- Hf3Zr2C3N2 (P1), Hf_Zr (q = 0) (site 1 of 2), calculated in a cell of 30 atoms: r2SCAN meta-GGA mean outward shift of the defect site's first shell of neighbours -0.020 Å, largest shift of a host atom 0.024 Å
- molybdenum gallium carbide (Mo2GaC) (R3m), (11-20) surface plane, 9.0 Å thick: N12 density of states within about 0.2 eV of the Fermi level 0.794 states/eV per atom
- Mg2Ir3Sb (P-3m1): r2SCAN meta-GGA theoretical band gap 0.00 eV
- lithium strontium tin selenide (Li2SrSnSe4) (I-42m), (100) surface plane, 3.5 Å thick: DFT (PBEsol) surface energy 0.37 J/m2
- potassium niobium ruthenium oxide (K2NbRuO6) (Fm-3m), Vac_Ru (q = 0), calculated in a cell of 40 atoms: r2SCAN+SOC (remark: doubtful) density of states within about 0.4 eV of the Fermi level 0.470 states/eV per atom
- Sn3Ge2SiN8 (R3m), neutral N vacancy (site 3 of 4), 56-atom cell: r2SCAN meta-GGA largest shift of a host atom 0.294 Å
- Fe-Ga-Sn compound Fe3GaSn2 (P6/mmm): DFT-LDA largest spin moment on one atom 1.870 μB
- copper gallium aluminum oxide (Cu2GaAlO4) (Imm2): DD-r2SCANH theoretical widest gap near the Fermi level 3.428 eV, theoretical gap between filled and empty levels 3.428 eV [expt.: CuAl0.5Ga0.5O2 (alloy, R-3m): band gap 2.84 eV (optical absorption)]
- Ga6NP5 (P3m1), Vac_P (q = 0) (site 3 of 5), relative to the pure elements, supercell of 48 atoms: PBEsol+D3(BJ) (remark: doubtful: it includes the strain energy of another functional's geometry) formation energy 3.03 eV
- Sr4Ca4SiGe3 (I4mm): DFT-LDA (remark: doubtful: the gap is so narrow that the bands may be inverted) hole mass (harmonic mean over directions) 0.313 m_e
- nickel selenide (NiSe), (110)-oriented film, thickness ~9 Å, Te replacing the outermost Se atoms: BLYP work function 4.12 eV
- Pt3Al (Pm-3m): DFT (PBEsol) bulk modulus 253 GPa